Experimentally, LiNbO3 (R3c) has a volume of 10.62 Å³/atom (300 K, diffraction). LiNbO3 (space group C2/m) was studied in DFT (PBEsol), where its volume equals 11.8 Å³/atom. Within BEEF-vdW, cubic Bi3Sn4In4Sb (space group P-43m, no. 215) is found to have a volume of 35.6 Å³/atom.